According to DFT-r2SCAN, wurtzite GaAs in P63mc has an isotropic average of the lattice thermal conductivity tensor at room temperature of 39.26 W m-1 K-1, a phonon thermal conductivity perpendicular to the c-axis at room temperature of 39.07 W m-1 K-1 and an orientation-averaged phonon thermal conductivity at room temperature for isotopically pure material of 40.19 W m-1 K-1. As measured, GaAs (F-43m) has a thermal conductivity of 0.46 W/(cm K) (high resistivity) and a thermal conductivity of 46 W/(m K) (typical value).
According to PET-OMAD-S (machine-learned potential), diamond-cubic germanium in Fd-3m (under an applied pressure of 3 GPa) has an isotropic average of the lattice thermal conductivity tensor at room temperature of 46.25 W m-1 K-1 and an orientation-averaged phonon thermal conductivity at room temperature for isotopically pure material of 51.75 W m-1 K-1. Measurements on Ge (Fd-3m) at ambient pressure find a thermal conductivity of 60 W/(m K) (300 K, handbook value).
At the PET-OMat-S (machine-learned potential) level, lanthanum yttrium oxide (LaYO3) in P-3m1 (under an applied pressure of 2.5 GPa) shows an isotropic average of the lattice thermal conductivity tensor at room temperature of 2.868 W m-1 K-1, a phonon thermal conductivity perpendicular to the c-axis at room temperature of 2.945 W m-1 K-1, a c-axis phonon thermal conductivity κph at room temperature of 2.714 W m-1 K-1 and an orientation-averaged phonon thermal conductivity at room temperature for isotopically pure material of 2.869 W m-1 K-1.
At the PET-OMat-S (machine-learned potential) level, AlBN2 in P-4m2 shows an isotropic average of the lattice thermal conductivity tensor at room temperature of 82.75 W m-1 K-1, a phonon thermal conductivity perpendicular to the c-axis at room temperature of 90.32 W m-1 K-1, a c-axis phonon thermal conductivity κph at room temperature of 67.60 W m-1 K-1 and an orientation-averaged phonon thermal conductivity at room temperature for isotopically pure material of 84.60 W m-1 K-1.
According to PET-OMAD-S (machine-learned potential), the indium gallium aluminum nitride InGaAl2N4 in R-3m has an isotropic average of the lattice thermal conductivity tensor at room temperature of 9.776 W m-1 K-1, a phonon thermal conductivity perpendicular to the c-axis at room temperature of 11.12 W m-1 K-1, a c-axis phonon thermal conductivity κph at room temperature of 7.092 W m-1 K-1 and an orientation-averaged phonon thermal conductivity at room temperature for isotopically pure material of 9.806 W m-1 K-1.
According to PET-OMat-S (machine-learned potential), GaBNP in P3m1 (-2.4% (0001) biaxial strain) has an isotropic average of the lattice thermal conductivity tensor at room temperature of 138.7 W m-1 K-1, a phonon thermal conductivity perpendicular to the c-axis at room temperature of 167.1 W m-1 K-1, a c-axis phonon thermal conductivity κph at room temperature of 81.85 W m-1 K-1 and an orientation-averaged phonon thermal conductivity at room temperature for isotopically pure material of 149.0 W m-1 K-1.
At the PET-OMat-S (machine-learned potential) level, the barium hafnium zirconium oxide Ba2HfZrO6 in P4/mmm (-0.8% (001) biaxial strain) shows an isotropic average of the lattice thermal conductivity tensor at room temperature of 5.776 W m-1 K-1, a phonon thermal conductivity perpendicular to the c-axis at room temperature of 5.594 W m-1 K-1, a c-axis phonon thermal conductivity κph at room temperature of 6.140 W m-1 K-1 and an orientation-averaged phonon thermal conductivity at room temperature for isotopically pure material of 5.802 W m-1 K-1.
At the PET-MAD-S 1.6 (machine-learned potential) level, silver zinc tin sulfide (Ag2ZnSnS4) in I-42m shows an isotropic average of the lattice thermal conductivity tensor at room temperature of 1.155 W m-1 K-1, a phonon thermal conductivity perpendicular to the c-axis at room temperature of 1.331 W m-1 K-1, a c-axis phonon thermal conductivity κph at room temperature of 0.802 W m-1 K-1 and an orientation-averaged phonon thermal conductivity at room temperature for isotopically pure material of 1.163 W m-1 K-1.
According to PET-OMAD-S (machine-learned potential), CaCdC2N4 in R-3m (1 + 1 superlattice) has an isotropic average of the lattice thermal conductivity tensor at room temperature of 3.652 W m-1 K-1, a phonon thermal conductivity perpendicular to the c-axis at room temperature of 4.379 W m-1 K-1, a c-axis phonon thermal conductivity κph at room temperature of 2.198 W m-1 K-1 and an orientation-averaged phonon thermal conductivity at room temperature for isotopically pure material of 3.674 W m-1 K-1.
At the PET-OMat-S (machine-learned potential) level, Ge2Si3 in R3m shows an isotropic average of the lattice thermal conductivity tensor at room temperature of 65.33 W m-1 K-1, a phonon thermal conductivity perpendicular to the c-axis at room temperature of 72.95 W m-1 K-1, a c-axis phonon thermal conductivity κph at room temperature of 50.08 W m-1 K-1 and an orientation-averaged phonon thermal conductivity at room temperature for isotopically pure material of 76.63 W m-1 K-1.
At the PET-OMat-S (machine-learned potential) level, half-Heusler TaRuSb shows an isotropic average of the lattice thermal conductivity tensor at room temperature of 14.65 W m-1 K-1 and an orientation-averaged phonon thermal conductivity at room temperature for isotopically pure material of 14.83 W m-1 K-1.
At the PET-MAD-S 1.6 (machine-learned potential) level, the silver rhodium oxide AgRhO2 in P63/mmc shows an isotropic average of the lattice thermal conductivity tensor at room temperature of 56.13 W m-1 K-1, a phonon thermal conductivity perpendicular to the c-axis at room temperature of 67.26 W m-1 K-1, a c-axis phonon thermal conductivity κph at room temperature of 33.88 W m-1 K-1 and an orientation-averaged phonon thermal conductivity at room temperature for isotopically pure material of 56.81 W m-1 K-1.
At the DFT-r2SCAN level, cubic zinc(II) selenide ([110], [001] shear strain component = +1.12%) shows an isotropic average of the lattice thermal conductivity tensor at room temperature of 18.75 W m-1 K-1 and an orientation-averaged phonon thermal conductivity at room temperature for isotopically pure material of 19.91 W m-1 K-1. Experimentally, unstrained ZnSe (cubic, F-43m) has a thermal conductivity of 18 W/(m K) (single crystal).
At the DFT-PBEsol level, zinc-blende indium(III) phosphide in F-43m shows an isotropic average of the lattice thermal conductivity tensor at room temperature of 66.64 W m-1 K-1 and an orientation-averaged phonon thermal conductivity at room temperature for isotopically pure material of 67.37 W m-1 K-1. When InP (F-43m) is measured, the thermal conductivity is 68 W/(m K) (zincblende, 298 K).
According to PET-OMAD-S+D3(BJ) (machine-learned potential), zinc-blende indium(III) antimonide (under an applied pressure of 1 GPa) has an isotropic average of the lattice thermal conductivity tensor at room temperature of 12.63 W m-1 K-1 and an orientation-averaged phonon thermal conductivity at room temperature for isotopically pure material of 12.71 W m-1 K-1. In experiments on InSb (zincblende, F-43m) at ambient pressure, the thermal conductivity is 18 W/(m K) (298 K).
At the DFT-PBEsol level, wurtzite ZnTe in P63mc shows an isotropic average of the lattice thermal conductivity tensor at room temperature of 17.54 W m-1 K-1, a phonon thermal conductivity perpendicular to the c-axis at room temperature of 17.37 W m-1 K-1, a c-axis phonon thermal conductivity κph at room temperature of 17.88 W m-1 K-1 and an orientation-averaged phonon thermal conductivity at room temperature for isotopically pure material of 18.18 W m-1 K-1. In experiments on ZnTe (F-43m), the thermal conductivity is 18 W/(m K) (300 K) and the thermal conductivity is 0.18 W/(cm K) (300 K, lattice part).